{"formula": "Rb₂SnO₂", "sg": "P2₁2₁2₁", "xc": "DFT (PBE)", "cell volume per atom [Å³ per atom]": 25.9, "measured": "volume 24.10 Å³/atom (diffraction)"}
{"formula": "Sr₂SnTiO₆", "sg": "I4/m", "xc": "DFT (PBEsol)", "computed electronic band gap [eV]": 3.05}